Na5MgGeSb (P-6m2) / r²SCAN+rVV10 / formation energy: -0.35 eV/atom
ordered Hf0.4Zr0.6Si (Cmcm) / r2SCAN / density: 7.40 g/cm³ / energy above competing phases: 2 meV/atom / cohesive energy: 6.24 eV/atom / states at Fermi level: 0.23 per eV per atom
Ag3Mo3F22 (P4/m) / r²SCAN+U / formation energy: -2.19 eV/atom
Sr3P4O13 (P1) / r2SCAN / electronic permittivity by r2SCAN: 2.55
LiLaIr2H6 (Fm-3m) / r2SCAN / formation energy: -0.46 eV/atom
tetragonal CrB / r2SCAN / bulk modulus: 274 GPa; vs experiment: CrB (Cmcm): bulk modulus 269 GPa (powder, X-ray diffraction under hydrostatic compression)
ZrNiAl2 (Cmcm) / r2SCAN / formation energy: -0.67 eV/atom
BaMgSn (P4/nmm) / r²SCANh / net magnetic moment: 0.00 μB/atom
CsCl-type YCd / r2SCAN / density: 6.40 g/cm³ / energy above competing phases: -63 meV/atom / cohesive energy: 2.99 eV/atom / states at Fermi level: 0.82 per eV per atom
MnV2Cl6 (Pnn2) / r²SCAN+U+rVV10 / net magnetic moment: 0.56 μB/atom
CaBiO2Cl (P21/m) / r²SCAN+rVV10 / density: 5.42 g/cm³ / energy above competing phases: -67 meV/atom / cohesive energy: 4.64 eV/atom
LiBaI3 (P21/m) / HSE06 / theoretical band gap: 4.12 eV
CsAuTe (Pnma) / r2SCAN / volume: 41.7 Å³/atom; vs experiment: CsAuTe (Pmma): volume 39.55 Å³/atom (diffraction)
Mn3Cr2O8 (C2/m) / r2SCAN / volume: 10.4 Å³/atom
Sr3Lu2O2F8 (C2/m) / r2SCAN / formation energy: -4.13 eV/atom
MnSbO4 (Cmmm) / r²SCAN+rVV10 / highest vibration at Γ, without the longitudinal shift: 750 cm⁻¹